## Al4CO4 (space group Cmc21), +2% biaxial strain in the (001) plane
evGW0@PBEsol results
computed band gap: 5.87 eV

## β-MoGe2 (space group I4/mmm)
WC results
energy of formation: -0.23 eV per atom

## ZnLi2SiTe4 (space group I-42m)
PET-OMat-S (machine-learned potential) results
energy of formation: -0.52 eV per atom

## BaCrS2 (space group P4/nmm), 90-degree spiral spin configuration
DFT-PBEsol results
density of states within about 0.4 eV of the Fermi level: 0.287 states/eV per atom
largest spin moment on one atom: 3.186 μB
energy relative to the parallel start: 28.93 meV per Cr atom

## LaTiAl2O6 (space group P-3m1), same cell size and shape as LaLuAl2O6
DFT-PBEsol results
net moment: 0.10 μB per atom

## C16H12O2 (space group P21/c)
rVV10 results
computed band gap: 1.92 eV

## FeCl2F6 (space group R-3), same cell size and shape as OsCl2F6
r2SCAN+D3(BJ) results
net moment: 0.22 μB per atom

## FeB2 (space group P6/mmm)
DFT-PBEsol results
density: 6.079 g/cm³
mean distance to the nearest neighbour: 1.900 Å
lattice constant a: 3.034 Å
lattice constant c: 2.655 Å
mean distance from the Fe site to its 12 nearest neighbours: 2.198 Å
experimental value: a = 3.045, c = 3.035 Å (diffraction)

## Cd3HgZn3S7 (space group R3m)
DFT-HSE06 results
computed band gap: 1.71 eV

## NiGaSe2 (space group P-4m2)
DFT-PBEsol results
elastic Debye temperature: 248.7 K

## Zr4Nb5 (space group P-3m1)
DFT-r2SCAN results
density of states within about 0.2 eV of the Fermi level: 1.206 states/eV per atom

## Rb2CaSe2O8 (space group R-3m)
SevenNet-l3i5 (machine-learned potential) results
bulk modulus: 36 GPa

## SrSi4O9 (space group C2)
DFT-r2SCAN results
remark: doubtful
hole mass (harmonic mean over directions): 2.225 m_e

## In4Si3GeO14 (space group R-3m)
DFT-PBEsol results
onset of strong absorption (10 per μm): 3.921 eV
reflectance at 589 nm: 13.59 %
refractive index at 589 nm: 2.168
extinction coefficient at 589 nm: 0.000
refractive index at 193 nm: 2.162
extinction coefficient at 193 nm: 0.683

## VPd7 (space group Fm-3m)
DFT-r2SCAN results
volume: 14.8 Å³ per atom

## ZrNbSi (space group P-62m)
DFT-HSE06 results
lowest optical phonon at the zone centre (negative if imaginary): -258.6 cm⁻¹

## NbV2P (space group Cmcm), biaxial ε_∥ = -3%, (001) plane
DFT-r2SCAN results
remark: doubtful
energy relative to the unstrained cell: 32.75 meV/atom

## Ba3Y4O9 (space group R3), biaxial ε_∥ = +2.4%, (0001) plane
DFT-PBEsol results
computed band gap: 3.27 eV
experimental value: unstrained Ba3Y4O9 (R3): band gap = 5.59 eV (powder, diffuse reflectance)

## Ni3AuSe (space group Pm-3m)
WC results
volume: 15.4 Å³ per atom

## Cu2InGa4 (space group C2/m)
PET-MAD-S 1.6 (machine-learned potential) results
lowest optical phonon at the zone centre (negative if imaginary): 50.37 cm⁻¹

## CaHF (space group Pmmn)
TASK results
hole mass (harmonic mean over directions): 0.924 m_e
median energy of the optical transitions: 11.98 eV

## Zr2Mn3Ga (space group R-3m), at 5 GPa
DFT-r2SCAN results
volume: 14.2 Å³ per atom

## FeSn (space group P6/mmm)
DFT-PBEsol results
energy of formation: -0.07 eV per atom

## high-temperature GeS2
r2SCAN+rVV10 results
lattice constant a: 6.725 Å
lattice constant b: 16.11 Å
lattice constant c: 11.44 Å
density: 2.930 g/cm³
mean distance to the nearest neighbour: 2.220 Å
β of the conventional cell: 90.78 °
experimental value: a = 6.695, b = 16.037, c = 11.423 Å (monoclinic layered, single crystal, 300 K, single-crystal X-ray diffraction, on the paper's own axes), density = 2.935 g/cm³ (α (high-temperature form))

## MnNi6Mg (space group P-6m2)
DFT-r2SCAN results
energy of formation: -0.11 eV per atom

## Cd3Al2Se6 (space group R3)
DFT-PBEsol results
volume: 26.9 Å³ per atom

## Ta2V4FeIr (space group Pm), +1% strain along [010], no Poisson relaxation
DFT-r2SCAN results
density of states within about 0.2 eV of the Fermi level: 0.636 states/eV per atom
energy relative to the unstrained cell: 2.097 meV/atom
uniaxial stress, positive in tension: 4.453 GPa

## Hf2VS2Se4 (space group P-3m1), +1.6% strain along [0001], no Poisson relaxation
HSE06+D3(BJ) results
net moment: 0.11 μB per atom

## Sn3Bi (space group I-42d)
r2SCAN+rVV10 results
remark: doubtful: it includes the strain energy of another functional's geometry
energy of formation: 0.08 eV per atom

## Mo2As3 (space group C2/m)
DFT-HSE06 results
density of states within about 0.2 eV of the Fermi level: 0.273 states/eV per atom

## ScSCl (space group R3m)
HSE06+D3 results
computed smallest direct gap: 3.869 eV
shear modulus (Hill average): 6.82 GPa
Young's modulus (Hill average): 18.13 GPa
elastic constant C11: 45.39 GPa
elastic constant C12: 21.70 GPa
elastic constant C13: 8.09 GPa

## NaAgC2N2 (space group R-3m)
DFT-PBEsol results
hole mass (harmonic mean over directions): 1.923 m_e
shear modulus (Hill average): 5.57 GPa
Young's modulus (Hill average): 15.42 GPa
elastic constant C11: 21.48 GPa
elastic constant C12: 7.45 GPa